F2SeTh (Pmmn) by vdW-DF-cx -> computed lowest direct band-gap energy E_dir 2.113 eV
CdCu3Pd2 (P4/mmm) by r2SCAN -> cell volume per atom 14.0 Å3/atom
rock-salt PbTe by HSE06 -> computed band gap 1.22 eV; vs expt.: band gap = 0.19 eV (rock salt, 4 K, earlier experiment)
Ag2AsBiSc4Se4 (C222) by r2SCAN (remark: doubtful) -> hole eff. mass (directional harmonic avg.) 1.643 m₀
As4BeMgSi2 (I-4) by LDA -> cell volume per atom 20.6 Å3/atom
GaPd2Sc (P4/mmm) by optB88-vdW -> density of states within about 0.2 eV of the Fermi energy 0.594 states/eV per atom, average band velocity magnitude at EF 4.610 10⁵ m/s
CdF6Pb (R-3), +3% biaxial strain in (0001), no Poisson relaxation by r2SCAN -> average nearest-neighbor distance ⟨dNN⟩ 2.097 angstrom, minimum distance from F to its nearest neighbors 2.079 angstrom, distance from F to its farthest first-shell neighbor 2.226 angstrom
27R-CSi, ε_[0001] = +2%, uniaxial by DD-r²SCANH -> computed lowest direct band-gap energy E_dir 4.540 eV; vs expt.: unstrained CSi (3C, F-43m): smallest direct gap = 6.0 eV (298 K)
Sr2F2ClBr (P4mm) by PBEsol (remark: doubtful) -> hole eff. mass (directional harmonic avg.) 1.302 m₀
BaSrCaWO6 (Cm) by PBEsol (remark: doubtful: the cell and its end members may not have kept one structure) -> ΔH_mix relative to Ba2CaWO6 (C2/m) and Sr2CaWO6 (C2/m) 6.494 meV/atom
YPt2In (Fm-3m), on the lattice of ScPt2In by PBEsol -> computed band gap 0.00 eV
Y2Se3 (P21/m) by LDA -> cell volume per atom 27.0 Å3/atom